Computed values

Formula  Symmetry  Case  Theory  Remark  Result  experiment
Sn4PtS9Se  Cm  -  r2SCAN+D3(BJ)  -  calculated widest band gap in the vicinity of the Fermi level 1.604 eV; calculated HOMO-LUMO energy gap ΔEHL 1.604 eV  -
lutetium tantalate  C2/m  S-on-O substitution (S_{O}) (next to 1 Lu and 2 Ta), sublattice concentration 1/24  TPSSh  -  calculated widest band gap in the vicinity of the Fermi level 3.920 eV; calculated HOMO-LUMO energy gap ΔEHL 3.920 eV  -
Zn2Mo3O8  P6_3mc  -  DD-r2SCANH  doubtful: this method may have relaxed the cell to another structure than the given one  calculated widest band gap in the vicinity of the Fermi level 1.730 eV; calculated HOMO-LUMO energy gap ΔEHL 1.730 eV  band gap = 1.75 eV (polar hexagonal A2Mo3O8 (kamiokite type), single crystal, optical transmittance)
ordered Ba0.5Sr0.5O  P-6m2  -  HSE06@PBE  -  calculated widest band gap in the vicinity of the Fermi level 4.273 eV; calculated HOMO-LUMO energy gap ΔEHL 4.273 eV  -
ZrSi2C3  Pmm2  -  r2SCAN+rVV10+SOC  -  calculated widest band gap in the vicinity of the Fermi level 0.264 eV; calculated HOMO-LUMO energy gap ΔEHL 0.264 eV  -
stannite copper cadmium tin selenide  I-42m  Bi-on-Sn substitution (Bi_{Sn}), sublattice concentration 1/4  HSE06  doubtful  calculated widest band gap in the vicinity of the Fermi level 0.427 eV  undoped Cu2CdSnSe4 (I-42m): band gap = 0.98 eV
ordered In0.5Ga0.125Al0.375P  Cm  -  r2SCAN+rVV10  -  calculated widest band gap in the vicinity of the Fermi level 1.602 eV; calculated HOMO-LUMO energy gap ΔEHL 1.602 eV  -
Mg2Cd4S3Se3  P3m1  neutral O interstitial, 36-atom cell  r2SCANh  -  calculated widest band gap in the vicinity of the Fermi level 2.068 eV; calculated HOMO-LUMO energy gap ΔEHL 2.068 eV  -
Rb2TeCl6  I4/m  Sb substituting for Te, 1 in 4  DD-RSH-CAM  doubtful  calculated widest band gap in the vicinity of the Fermi level 2.179 eV  undoped Rb2TeCl6 (Fm-3m): optical gap = 2.38 eV (300 K, diffuse reflectance)
BaFeS2O8  P-3  neutral Cu interstitial (Cu_{i}), 36-atom host supercell  HISS  doubtful  calculated widest band gap in the vicinity of the Fermi level 3.711 eV  -
ordered HfSnS2.5Se1.5  Pm  neutral vacant Se site (Va_{Se}) (site 3 of 3), 24-atom host supercell  r2SCAN+D3(BJ)  doubtful: the moment doesn't fit the electron count, so bands are partly filled on this k-mesh  calculated widest band gap in the vicinity of the Fermi level 0.455 eV; calculated HOMO-LUMO energy gap ΔEHL 0.000 eV  -
ordered W0.5Mo0.5Se2  R3m  -  rVV10  -  calculated widest band gap in the vicinity of the Fermi level 0.850 eV; calculated HOMO-LUMO energy gap ΔEHL 0.850 eV  W0.5Mo0.5Se2 (monolayer, P63/mmc): optical gap = 1.57 eV (monolayer, 300 K, photoluminescence)
MgSnO2  Pmm2  Sb substituting for Sn (site 1 of 2), 1 in 6  optB88-vdW  -  calculated widest band gap in the vicinity of the Fermi level 1.058 eV; calculated HOMO-LUMO energy gap ΔEHL 0.000 eV  -
zinc-blende InSb  F-43m  -  HSE06  -  calculated widest band gap in the vicinity of the Fermi level 0.364 eV; calculated HOMO-LUMO energy gap ΔEHL 0.364 eV  band gap = 0.18 eV (sphalerite, at Γ)
hexagonal perovskite Ba5Ta4O15  -  -  DD-r2SCANH  -  calculated widest band gap in the vicinity of the Fermi level 5.430 eV; calculated HOMO-LUMO energy gap ΔEHL 5.430 eV  optical gap = 4.06 eV (undoped)
ordered Ga0.875Al0.125P0.5As0.5  P3m1  Ge-on-As substitution (Ge_{As}) (site 4 of 4), sublattice concentration 1/12  PBEsol+D3  -  calculated widest band gap in the vicinity of the Fermi level 0.559 eV; calculated HOMO-LUMO energy gap ΔEHL 0.000 eV  -
enargite (Cu3AsS4)  -  -  PBEsol+D3(BJ)  -  calculated widest band gap in the vicinity of the Fermi level 0.865 eV; calculated HOMO-LUMO energy gap ΔEHL 0.046 eV  band gap = 1.28 eV (enargite)
ordered Sn0.25Ge0.75S0.5Se0.5  Cm  neutral Ge-on-Sn antisite defect (Ge_{Sn}) (3-fold site), 32-atom host supercell  r2SCAN+rVV10  -  calculated widest band gap in the vicinity of the Fermi level 1.123 eV; calculated HOMO-LUMO energy gap ΔEHL 1.123 eV  -
ordered LiBaP0.5Sb0.5  P-6m2  neutral vacant Sb site (Va_{Sb}), 24-atom host supercell  PBEsol  -  calculated widest band gap in the vicinity of the Fermi level 0.334 eV; calculated HOMO-LUMO energy gap ΔEHL 0.000 eV  -
scheelite scandium vanadate  -  -  HSE06  -  calculated widest band gap in the vicinity of the Fermi level 4.116 eV; calculated HOMO-LUMO energy gap ΔEHL 4.116 eV  ScVO4 (I41/amd): optical gap = 3.49 eV (77 K, lowest band of the luminescence excitation spectrum)
iron dititanate  P-1  neutral vacant O site (Va_{O}) (next to 1 Fe and 3 Ti), 32-atom host supercell  HSE06  -  calculated widest band gap in the vicinity of the Fermi level 1.450 eV; calculated HOMO-LUMO energy gap ΔEHL 1.450 eV; M_tot per cell 0.000 μ_B; highest spin magnetic moment among all atomic sites 3.604 μ_B  -
KBaCoH6  F-43m  Ag-on-K substitution (Ag_{K}), sublattice concentration 1/8  DD-RSH-CAM  -  calculated widest band gap in the vicinity of the Fermi level 6.240 eV; calculated HOMO-LUMO energy gap ΔEHL 6.240 eV  -
NaICl2  R-3m  neutral I-on-Na antisite, 28-atom cell  GW (G₀W₀@r2SCAN)  -  calculated widest band gap in the vicinity of the Fermi level 1.788 eV  -
In2GaAl3N6  R3  neutral vacant In site (Va_{In}) (site 1 of 2), 48-atom host supercell  PBEsol  -  calculated widest band gap in the vicinity of the Fermi level 1.105 eV; calculated HOMO-LUMO energy gap ΔEHL 0.167 eV  -
Na2PbMnBr6  R3  -  HISS  -  calculated widest band gap in the vicinity of the Fermi level 4.319 eV; calculated HOMO-LUMO energy gap ΔEHL 4.319 eV; highest spin magnetic moment among all atomic sites 4.698 μ_B  -
ScSbNi2O6  R3  -  DD-RSH-CAM  -  calculated widest band gap in the vicinity of the Fermi level 5.271 eV; calculated HOMO-LUMO energy gap ΔEHL 5.271 eV; highest spin magnetic moment among all atomic sites 1.811 μ_B  ordered moment = 1.87 μB (for Ni, in a helical model with equal moments, at 1.7 K, by neutron diffraction, on a powder)
Rb3SbF6  R3  S-on-F substitution (S_{F}) (site 1 of 2), sublattice concentration 1/24  HSE06  -  calculated widest band gap in the vicinity of the Fermi level 2.360 eV; calculated HOMO-LUMO energy gap ΔEHL 1.452 eV; M_tot per cell 1 μ_B; highest spin magnetic moment among all atomic sites 0.320 μ_B  -
γ-indium monoselenide  -  Li-on-In substitution (Li_{In}) (site 1 of 2), 12.5% Li-doped  HSE06+D3(BJ)  -  calculated widest band gap in the vicinity of the Fermi level 0.731 eV; calculated HOMO-LUMO energy gap ΔEHL 0.731 eV  undoped InSe (rhombohedral, R3m): band gap = 1.32 eV (indirect)
ZnBi2MnO6  R3  -  HSE06  -  calculated widest band gap in the vicinity of the Fermi level 2.251 eV; calculated HOMO-LUMO energy gap ΔEHL 2.251 eV; highest spin magnetic moment among all atomic sites 2.731 μ_B  -
SrAsH  R3m  neutral O interstitial, 48-atom cell  GW (G₀W₀@PBEsol)  -  calculated widest band gap in the vicinity of the Fermi level 1.364 eV; calculated HOMO-LUMO energy gap ΔEHL 1.364 eV  -
monoclinic arsenic triselenide  -  Hg-on-As substitution (Hg_{As}) (site 1 of 2), sublattice concentration 1/16  rVV10  -  calculated widest band gap in the vicinity of the Fermi level 0.674 eV; calculated HOMO-LUMO energy gap ΔEHL 0.000 eV  undoped As2Se3 (P21/c): band gap = 2.1 eV (crystalline)
CoTeBr  Cm  neutral vacant Te site (Va_{Te}), 36-atom host supercell  HSE06  doubtful: the run may have ended in a false, metastable or unconverged electronic or spin state  calculated widest band gap in the vicinity of the Fermi level 1.107 eV; calculated HOMO-LUMO energy gap ΔEHL 1.107 eV; highest spin magnetic moment among all atomic sites 1.835 μ_B  -